Computed values

Within r2SCAN, Sc3As2Te [P-3m1] is found to have a DOS within ~0.2 eV of E_F of 0.280 states/eV per atom, a Hill-averaged shear modulus G_H of 55.49 GPa, a Hill Young's modulus E_H of 135.9 GPa, a c11 of 154.4 GPa, a c12 of 42.43 GPa and a c13 of 51.84 GPa.

Sc2Se2Te [Immm, #71] was studied in SCAN+rVV10, where its hole conductivity effective mass (directional harmonic mean) equals 0.249 m₀.

BaTiAs2O8 [P-3, #147] was studied in HSE06, where its strong-absorption onset (α = 10 μm⁻¹) equals 4.928 eV, its reflectance at 589 nm equals 10.37 %, its n(589 nm) equals 1.950, its extinction coefficient κ (λ = 589 nm) equals 0.000, its n(193 nm) equals 2.030 and its extinction coefficient κ (λ = 193 nm) equals 0.453.

Within HSE12s+SOC, Ta3W [Immm, #71] is found to have a volume per atom of 17.5 Å³ per atom.

NbMoAl6 [P4/mmm, #123] was studied in LDA+SOC, where its DOS within ~0.2 eV of E_F equals 0.508 states/eV per atom.

Within r2SCAN, W2Ta3Ni [P4/mmm, #123] is found to have a volume per atom of 16.0 Å³ per atom.

α-quartz SiO2 [P3221, #154] (shear strain of +1.5% between the [0001] and [11-20] directions) was studied in PBEsol (remark: doubtful: the differences between the cells may be largely numerical noise or rounding), where its electron effective mass m* equals 0.50 m₀. Experimentally, SiO2 (amorphous) has an electron mass of 0.5 m_e (film, tunnelling effective mass, thermally grown thin oxide, Fowler-Nordheim tunnelling).

beta-GaSe (under uniaxial strain of +1% in the [0001] direction) was studied in SevenNet-0+D3(BJ) (machine-learned potential), where its volume per atom equals 25.0 Å³ per atom. Experiment gives unstrained GaSe (P63/mmc) a volume of 24.13 Å³/atom (diffraction).

Na2LaYSe4 [P2/m, #10] was studied in HSE06, where its a-axis length equals 7.374 angstrom, its length of lattice vector b equals 4.241 angstrom, its cell length c equals 7.349 angstrom, its ρ equals 4.518 g/cm3, its mean NN distance equals 2.944 angstrom and its conventional-cell β equals 109.4 °.

C2H6Cl5SeTa [Cmc21, #36] was studied in r2SCAN+D3(BJ), where its volume per atom equals 17.2 Å³ per atom.

Within HSE06, CdPbCl6 [R-3, #148] is found to have a ρ of 4.136 g/cm3, a mean NN distance of 2.558 angstrom, an a-axis length of 6.470 angstrom, a cell length c of 17.69 angstrom and a mean bond length between the Pb site and its 6 nearest neighbours of 2.544 angstrom.

SrPtO3 [P6322] was studied in r2SCAN (remark: doubtful: the result may have an error that comes from the set-up or the analysis), where its electron effective mass m* equals 1.59 m₀.

Within AM05+U, HoKSe2 [R-3m, #166] (in the HoTlSe2 lattice) (remark: doubtful: the run may have ended in a false, metastable or unconverged electronic or spin state) is found to have a largest local magnetic moment (spin contribution) of 3.660 μB.

Within PBEsol, KNaMnH6 [I-4m2, #119] is found to have a volume per atom of 12.6 Å³ per atom.

Pt3CuSn6 [R-3m, #166] was studied in PET-OMat-S (machine-learned potential), where its heat of formation equals -0.40 eV/atom.

NiAu2 [C2/m, #12] (at a pressure of 8 GPa) was studied in MACE-MPA-0 (machine-learned potential), where its volume per atom equals 15.0 Å³ per atom.

Within r2SCANh, Mg2BeCd3Te6 [P3m1, #156] (under biaxial strain of -1.5% in the (0001) plane) is found to have a calculated lowest direct band-gap energy E_dir of 2.101 eV.

Fe5Ga2Ge [I4/mmm, #139] was studied in MACE-MPA-0 (machine-learned potential), where its Hill-averaged shear modulus G_H equals 53.71 GPa, its Hill Young's modulus E_H equals 143.5 GPa, its c11 equals 252.3 GPa, its c12 equals 73.13 GPa, its c13 equals 134.1 GPa and its c33 equals 147.9 GPa.

Within PBEsol, KPrS2 [R-3m, #166] (under biaxial strain of +0.8% in the (0001) plane) is found to have a DOS spin polarization near E_F of 100 % and a largest local magnetic moment (spin contribution) of 1.917 μB.

ordered Pb2SnSe2.5Te0.5 [P3m1, #156] (at a pressure of 4 GPa) was studied in r2SCAN, where its volume per atom equals 27.6 Å³ per atom.

Within HSE06, BiS2 [C2/c, #15] is found to have a calculated lowest direct band-gap energy E_dir of 1.188 eV.

Within r2SCAN, HgBH5 [C2/c, #15] is found to have a hole conductivity effective mass (directional harmonic mean) of 0.707 m₀.

Na2MnI6 [Fm-3m] was studied in PBEsol+DMFT, where its calculated band-gap energy equals 0.35 eV.

Sc4CoZnAlGa [R3m, #160] was studied in PBEsol, where its DOS within ~0.2 eV of E_F equals 0.536 states/eV per atom, its DOS spin polarization near E_F equals 9.78 % and its largest local magnetic moment (spin contribution) equals 0.860 μB.

C3H12AlN [R3m, #160] (at a pressure of 3 GPa) was studied in MGGAC (remark: doubtful), where its electron effective mass m* equals 1.65 m₀.

Ti2ZrMoSe8 [C2/m, #12] (under biaxial strain of -1.5% in the (100) plane) was studied in r2SCAN+rVV10, where its a-axis length equals 12.43 angstrom, its length of lattice vector b equals 7.053 angstrom, its cell length c equals 6.107 angstrom, its ρ equals 5.672 g/cm3, its mean NN distance equals 2.558 angstrom and its smallest first-neighbour distance of selenium equals 2.530 angstrom.

Within PBEsol, InAl7As7P [Cm] (-1.5% biaxial strain in the (100) plane) is found to have a calculated band-gap energy of 1.10 eV.

NiCu3Al3 [R3m, #160] was studied in AM05, where its DOS within ~0.2 eV of E_F equals 0.334 states/eV per atom.

Within MGGAC, W2As2Se [R-3m] is found to have a DOS within ~0.2 eV of E_F of 0.441 states/eV per atom.

Within HSE06, ordered YAgHf0.5Zr0.5S4 [C2/m, #12] is found to have a ρ of 4.628 g/cm3, a mean NN distance of 2.569 angstrom, an a-axis length of 13.36 angstrom, a length of lattice vector b of 7.900 angstrom, a cell length c of 7.580 angstrom and a conventional-cell β of 124.4 °.

cubic CoGe ((001) plane strained biaxially by -3.6%, remaining dimensions unchanged) was studied in vdW-DF2, where its calculated band-gap energy equals 0.00 eV. When unstrained CoGe (P213) is measured, the band gap is 0 eV (metallic, no gap).

Within HSE06, MgAgGaTe3 [Cm] is found to have a calculated lowest direct band-gap energy E_dir of 1.054 eV.